First-principles data

PBE run on MnPtSe4, sheet finished: net magnetic moment μ = 0.5 Bohr magnetons per atom
HSE06 run on orthorhombic magnesium iron fluoride (Mg₃FeF₈) (Cmmm), v_{F}⁰ defect (site 1 of 3), 24-atom supercell finished: theoretical gap between the highest occupied and lowest unoccupied levels = 1.826 eV, total magnetic moment per cell = 7 μB, maximum spin magnetic moment on a single atom = 3.738 μB
LDA run on S1 Se1 Sn1, two-dimensional (2D) nanosheet finished: conduction band minimum below the vacuum level = 5.5 eV
PBE run on baddeleyite-type TiO2 (P21/c), (001) surface, 7.5 Å film finished: ionisation energy = 7.6 eV [measured: TiO2 (P42/mnm): ionisation energy 7.36 eV (single crystal, (001) face, photoelectron spectroscopy)]
HSE06@PBE run on cubic Li₃Sb finished: theoretical band gap Eg = 1.2 eV [measured: band gap 1.25 eV (β)]
PBEsol run on orthorhombic Ga3 P1 Sb2 (010) (Imm2), d_slab = 18.7 Å finished: conduction band minimum below the vacuum level = 4.3 eV
PBEsol run on hexagonal WSi₂, Mn_{W} defect, 1/9 substitution (remark: doubtful) finished: total magnetic moment per cell = 1 μB, maximum spin magnetic moment on a single atom = 1.038 μB
PET-MAD-S 1.6 (machine-learned potential) run on diamond cubic Si finished: mean atomic volume = 20 Å3/atom [measured: volume 20.02 Å³/atom (diffraction)]